DFT results

monoclinic C₁₄H₁₂F₄I₂N₂ (space group P2₁/c, monoclinic)
functional: GW (G₀W₀@r²SCAN)
computed band gap: 5.91 eV

L12 TiRh₃
functional: HSE03
computed band gap: 0.00 eV
experiment: band gap = 0 eV (a metal, no gap)

triclinic Mg₄CdHgS₆ (space group P1, triclinic), on the lattice of Mg4CdHgSe6
functional: HSE06
computed band gap: 2.63 eV

tetragonal TeSe₂ (space group P4₁2₁2, tetragonal)
functional: optPBE-vdW
computed band gap: 0.66 eV

In4Te2SeS (space group R3m), +2.25% biaxial strain in the (0001) plane
functional: B3PW91
computed band gap: 0.84 eV

hematophanite (Pb₄Fe₃O₈Cl)
functional: mBEEF
computed band gap: 0.00 eV

tetragonal UPSe (space group P4/nmm, tetragonal), +2.4% uniaxial strain along [001]
functional: HSE06
computed band gap: 0.00 eV

Si (space group Pm-3n)
functional: HSE06
computed band gap: 0.00 eV
experiment: Si (phase not stated): band gap = 1.12 eV (298 K, indirect, bulk)

BaHf4O9 (space group Pmmn)
functional: PBEsol
computed band gap: 4.50 eV

orthorhombic Zr₄CrCN₄ (space group Imm2, orthorhombic)
functional: HSE06
computed band gap: 0.00 eV

orthorhombic CuSbTe₂ (copper antimony ditelluride) (space group Cmmm, orthorhombic)
functional: HSE06
computed band gap: 0.00 eV

monoclinic MgSiN₂ (magnesium silicon nitride) (space group Cm, monoclinic), on the lattice of MgGeN2
functional: GW (G₀W₀@HSE06)
computed band gap: 4.17 eV
experiment: unstrained MgSiN2 (wurtzite-type superstructure, orthorhombic, Pna21): band gap = 5.6 eV (powder, X-ray absorption and emission spectroscopy)

orthorhombic Y₃Pt₄As₄ (space group Immm, orthorhombic)
functional: HSE06
computed band gap: 0.00 eV

cubic Ba₆ZrO₈ (space group Fm-3m, cubic)
functional: B3PW91
computed band gap: 4.46 eV

trigonal Ta₂MoRu₈Ni (space group P3m1, trigonal)
functional: SOGGA
computed band gap: 0.00 eV

C7H7ClO4 (space group P-1)
functional: DSH
computed band gap: 5.62 eV